First-principles data

According to HSE06 hybrid DFT, RbMgCrBr6 [P312] (remark: doubtful) has a direction-averaged hole mass m_h (harmonic mean) of 1.169 mₑ.
At the DFT (PBEsol) level, Cd2HfZrN4 [P2/m] shows a static ε_r of 69.
At the WC level, Ni6AgAu [P4/mmm] (ferromagnetic) shows a density of states N(E) averaged over approximately E_F ± 0.2 eV of 1.500 states/eV per atom, a spin polarization around the Fermi energy of -76.84 % and a largest on-site spin moment of 0.559 μB.
In experiments on unstrained La4Ti3O12 (R-3), the volume is 12.33 Å³/atom (diffraction). According to PET-OMat-S (machine-learned potential), La4Ti3O12 [R-3] (+1.6% biaxial strain in the (0001) plane) has a volume per atom of 13 Å3/atom.